## Ni3O4 [Fd-3m], +3% biaxial strain in the (001) plane
LDA results
calculated Eg: 0.00 eV

## AlN [Fm-3m]
PW91 results
atomic volume: 8.5 Å³ per atom
observed: AlN (P63mc): volume 10.43 Å³/atom (diffraction)